Q: What does GGA-PBEsol give for the Ru2B3 (10-10) surface (P6_3/mmc, No. 194) (film thickness 10.0 Å)?
A: The workfunction is 5.12 eV.

Q: What does GGA-PBEsol give for the PdSn4 (001) surface (Ccce, No. 68) (film thickness 9.6 Å) (remark: doubtful: the cells may differ in a second way, such as a distortion that only some of them made, so their differences needn't come from the stated change)?
A: The distance between the top and bottom atomic planes of the slab is 8.559 Å.

Task: estimate the GGA-PBE result for YInAl2O6 (Imm2, No. 44).
Answer: formation enthalpy -2.75 eV atom⁻¹

Q: What does RPBE give for Sc2TiSiO7 (Cm) (remark: doubtful: it includes the strain energy of another functional's geometry)?
A: The formation enthalpy is -3.08 eV atom⁻¹.

Task: estimate the PBE+D3(BJ) result for a 2D sheet of W2MoS3Se3 (Cm, No. 8) (1L).
Answer: mean NN distance 2.449 Å, thickness between the outermost atoms 3.438 Å, unit-cell edge length a 3.220 Å and cell parameter along the b axis 16.72 Å

Q: What does LDA+U give for Co3ZnF8 (P2/m, No. 10)?
A: The net magnetization is 0.75 Bohr magnetons per atom.

Q: What does PET-OMat-S (machine-learned potential) give for Hf2Ta2NbCN4 (Cm, No. 8)?
A: The formation enthalpy is -1.22 eV atom⁻¹.

Q: What does PET-OMat-S (machine-learned potential) give for the AlBN2 (010) surface (Pmc2_1, No. 26) (film thickness 15.1 Å)?
A: The surface formation energy is 2.75 J m-2.

Task: estimate the r2SCAN+D3(BJ) result for InAlO3 (R32, No. 155).
Answer: electron band mass 0.29 m₀

Task: estimate the SevenNet-0 (machine-learned potential) result for a neutral missing In atom (v_In) (site 2 of 2) in InGaAlSb3 (P1, No. 1) (24 atoms per supercell, pure elements as reference).
Answer: defect formation energy 1.12 eV

Q: What does GGA-PBEsol give for the ordered Sc0.5In0.5N (10-10) surface (R-3m, No. 166) (film thickness 4.7 Å)?
A: The mean NN distance is 2.094 Å, the distance between the top and bottom atomic planes of the slab is 4.897 Å and the shortest interatomic contact is 1.982 Å.

Task: estimate the MACE-MPA-0 (machine-learned potential) result for substitutional Bi on the Si site (Bi_Si) (next to 4 Mo, 2 Si and 4 W) in W2Mo3Si3 (C2/c, No. 15) (substituted fraction x = 1/12).
Answer: substitutional energy 4.42 eV

Task: estimate the GGA-PBEsol result for a neutral Ge antisite on the Mg site (Ge_Mg) in MgZnGe2O6 (R3, No. 146) (40 atoms per supercell, pure elements as reference).
Answer: defect formation energy 5.18 eV

Task: estimate the r²SCAN result for AgCoGaO3 (Pmn2_1, No. 31).
Answer: net magnetization 0.51 Bohr magnetons per atom

Task: estimate the GGA-PBE result for a film, in (001) orientation, of ScSb (thickness of about 12 Å, with substitution of the outermost Sc by Y).
Answer: workfunction 4.05 eV

Q: What does r²SCAN give for substitutional B on the C site (B_C) (next to 5 Ti and 1 Zr) in TiZrCN (P4mm, No. 99) (substituted fraction x = 1/8)?
A: The unit-cell edge length a is 3.186 Å, the lattice parameter c is 8.998 Å, the average bond length at the dopant site (6 nearest neighbors) is 2.241 Å and the ΔV/V (per-atom volumes) is 0.658 %.

Task: estimate the GGA-PBE result for a neutral missing In atom (v_In) in α′-Ag3In (32 atoms per supercell).
Answer: mean outward relaxation of the nearest neighbours around the defect -0.054 Å and displacement d_max of the most displaced host atom 0.054 Å

Q: What does PET-OMat-S (machine-learned potential) give for substitutional Hf on the Ta site (Hf_Ta) (site 2 of 2) in TiTa3C4 (Pmmm, No. 47) (substituted fraction x = 1/12)?
A: The substitutional energy is -0.78 eV.

Q: What does r²SCAN give for hexagonal Li3Sb?
A: The mean atomic volume is 19.9 Å3/atom.
Experiment gives Li3Sb (P63/mmc) a volume of 19.88 Å³/atom (diffraction).

Task: estimate the GGA-PBEsol result for the MgPb (100) surface (C2/m, No. 12) (film thickness 5.5 Å).
Answer: workfunction 3.96 eV

Task: estimate the PET-OMat-S (machine-learned potential) result for the Ga2Al3PSb4 (11-20) surface (R3m, No. 160) (film thickness 8.5 Å).
Answer: surface formation energy 0.47 J m-2

Task: estimate the GGA-PBEsol result for the MoAl12 (001) surface (Im-3, No. 204) (film thickness 11.3 Å).
Answer: mean NN distance 2.686 Å, distance between the top and bottom atomic planes of the slab 10.02 Å and shortest interatomic contact 2.622 Å

Q: What does WC give for substitutional Cd on the Mg site (Cd_Mg) in Mg3NH3 (Pm-3m, No. 221) (substituted fraction x = 1/12) (remark: doubtful: it includes the strain energy of another functional's geometry)?
A: The substitutional energy is 2.18 eV.

Task: estimate the PET-OMat-S+D3(BJ) (machine-learned potential) result for Bi2InSbTe6 (Pm, No. 6).
Answer: G_VRH 16.29 GPa and Hill Young's modulus EH 43.00 GPa

Q: What does PBE+D3 give for Cd2ZnSSe2 (I-4m2, No. 119) (remark: doubtful: it includes the strain energy of another functional's geometry)?
A: The formation enthalpy is -0.66 eV atom⁻¹.

Task: estimate the PBE+D3(BJ) result for a sheet of Sb2SeTe2 (R3m) (1 layer).
Answer: hole effective mass (harmonic mean over directions) 0.299 m₀

Q: What does GGA-PBEsol give for a neutral missing Ti atom (v_Ti) in ordered Zr0.5Ti0.5Si2 (Amm2, No. 38) (30 atoms per supercell, pure elements as reference)?
A: The defect formation energy is 2.98 eV.

Q: What does LDA give for B substituting for C in MgZrInC (P-6m2) (1 in 8) (remark: doubtful: the cell isn't fully relaxed)?
A: The substitutional energy is 0.83 eV.

Task: estimate the HSE result for a neutral Cu antisite on the In site (Cu_In) in Cu2InAlO4 (P-3m1, No. 164) (32 atoms per supercell).
Answer: computed max. energy gap near EF 1.156 eV, computed HOMO-LUMO gap 0.479 eV, net magnetic moment of the simulation cell (spin only) 2 μ_B and largest on-site spin moment 0.890 μ_B

Q: What does LDA give for the CdS (10-10) surface (P6_3/mmc, No. 194) (film thickness 9.9 Å) (remark: doubtful: it includes the strain energy of another functional's geometry)?
A: The surface formation energy is 0.68 J m-2.

Task: estimate the GGA-PBEsol result for CdO (F-43m, No. 216).
Answer: mean atomic volume 16.1 Å3/atom
As measured, CdO (Fm-3m) has a volume of 12.95 Å³/atom (diffraction).

Task: estimate the PBE+D3(BJ) result for ordered Mo0.5W0.5S2 (C2/m, No. 12).
Answer: mean atomic volume 17.3 Å3/atom